[r²SCAN+rVV10] epsilon-molybdenum(VI) oxide, uniaxial [100] strain of +1.5%: cell parameter a = 3.961 Å, unit-cell parameter b = 3.679 Å, c lattice constant = 6.999 Å, calculated density = 4.825 g/cm³, mean nearest-neighbour (NN) spacing = 1.759 Å, shortest center-to-vertex distance in the Mo coordination polyhedron = 1.675 Å [measured: MoO3 (P21/m): a = 3.954, b = 3.687, c = 7.095 Å (on the paper's own axes); unstrained MoO3 (Pnma): density 4.7 g/cm³ (given as relative density)]